Computed values

## ordered Ba$_{0.5}$Ca$_{0.5}$CuP (P$\bar{3}$m1)
LDA results
cell volume per atom: 19.5 Å^3/atom

## tungsten digermanide (I4/mmm)
LDA results
cell volume per atom: 14.8 Å^3/atom

## SnGe$_2$ (P$\bar{3}$m1), -1% biaxial strain parallel to (0001)
LDA results
cell volume per atom: 25.0 Å^3/atom

## ZrNbMoIr (F-43m)
SCAN results
cell volume per atom: 16.8 Å^3/atom

## ordered Cd$_{0.5}$Zn$_{0.5}$Se (P$\bar{4}$m2), +2% biaxial strain parallel to (001)
PBEsol results
cell volume per atom: 25.4 Å^3/atom

## Fe$_4$PdPt$_3$ (I4/mmm)
PET-OMat-S (machine-learned potential) results
cell volume per atom: 13.9 Å^3/atom

## ordered Pt$_3$Si$_{0.5}$Ge$_{1.5}$ (C2/m)
r²SCAN+SOC results
cell volume per atom: 15.8 Å^3/atom

## Ti$_7$AlN$_2$ (Fm$\bar{3}$m)
MS1 results
cell volume per atom: 14.3 Å^3/atom

## K2CdSnS4 (I-42m)
PBEsol results
cell volume per atom: 24.8 Å^3/atom

## BaSrBeAs2 (Cmc21)
HSE12s+SOC results
cell volume per atom: 28.9 Å^3/atom

## VNi2 (Cmcm)
r2SCAN results
cell volume per atom: 11.2 Å^3/atom
experiment: VNi2 (Immm): volume = 11.57 Å³/atom (diffraction)

## rutile ruthenium dioxide
GFN1-xTB (tight binding) results
cell volume per atom: 10.6 Å^3/atom
experiment: volume = 10.45 Å³/atom (diffraction)

## NiAs-type NbS (P63/mmc), -1.5% biaxial strain in the (10-10) plane
vdW-DF3-opt1 results
cell volume per atom: 15.2 Å^3/atom
experiment: unstrained NbS (P63/mmc): volume = 15.42 Å³/atom (diffraction)

## In$_5$NP$_3$As (Imm2), under uniaxial strain of -3% in the [100] direction
GFN1-xTB (tight binding) results
cell volume per atom: 24.4 Å^3/atom

## V$_2$MoCr (F$\bar{4}$3m), +1.5% biaxial strain parallel to (001)
HSE12s results
cell volume per atom: 13.2 Å^3/atom

## Ba2ScRuO6 (Fm-3m)
LDA results
remark: not the ground state; doubtful
cell volume per atom: 12.8 Å^3/atom

## ordered SnS$_{0.25}$Se$_{0.25}$Te$_{0.5}$ (R3m), +3.6% biaxial strain parallel to (11$\bar{2}$0)
PBEsol results
cell volume per atom: 29.2 Å^3/atom

## Zr$_2$N$_2$O (C2/m)
AM05 results
cell volume per atom: 13.8 Å^3/atom

## Mo$_3$Co$_3$Al$_2$ (R32), external pressure of 12 GPa
HSE06 results
cell volume per atom: 12.4 Å^3/atom

## CoAlSi (P2$_1$/m)
HSE03 results
cell volume per atom: 13.3 Å^3/atom

## AlAu$_3$ (Pm$\bar{3}$m)
EAM (force field) results
cell volume per atom: 17.0 Å^3/atom

## ordered Cd$_{0.25}$Hg$_{0.75}$S$_{0.75}$Te$_{0.25}$ (Pmn2$_1$)
LDA results
cell volume per atom: 26.7 Å^3/atom

## Cs2KMoBrF5 (I4mm), -1.5% biaxial strain in the (001) plane
HSE06 results
cell volume per atom: 24.5 Å^3/atom

## ordered Ti$_2$Ge$_{0.5}$Si$_{0.5}$ (I422)
r²SCAN+rVV10 results
cell volume per atom: 15.7 Å^3/atom

## MnFe$_2$Si (Fm$\bar{3}$m), under uniaxial strain of +0.75% in the [001] direction
r2SCAN results
cell volume per atom: 10.7 Å^3/atom
experiment: unstrained MnFe2Si (Fm-3m): volume = 10.92 Å³/atom (diffraction)

## ordered ZnSn$_{0.5}$Si$_{0.5}$As$_2$ (I$\bar{4}$2m)
MACE-MPA-0 (machine-learned potential) results
cell volume per atom: 24.2 Å^3/atom

## ordered W$_{0.5}$Mo$_{0.5}$O$_2$ (Cmmm), under uniaxial strain of -0.75% in the [001] direction
PBEsol results
cell volume per atom: 10.8 Å^3/atom

## Zr$_6$ScGa$_2$O$_3$ (C2/m)
HISS results
cell volume per atom: 16.7 Å^3/atom

## BaRuAs$_2$ (R$\bar{3}$m)
HSE06 results
cell volume per atom: 22.2 Å^3/atom

## Zn$_2$BiSbO$_6$ (R$\bar{3}$)
r²SCAN+rVV10 results
cell volume per atom: 13.0 Å^3/atom

## Hf2SiGeO8 (C222)
SevenNet-l3i5+D3(BJ) (machine-learned potential) results
cell volume per atom: 11.9 Å^3/atom

## ordered Cd$_{0.2}$Zn$_{0.8}$S (R3m)
PET-OMAD-S (machine-learned potential) results
cell volume per atom: 20.3 Å^3/atom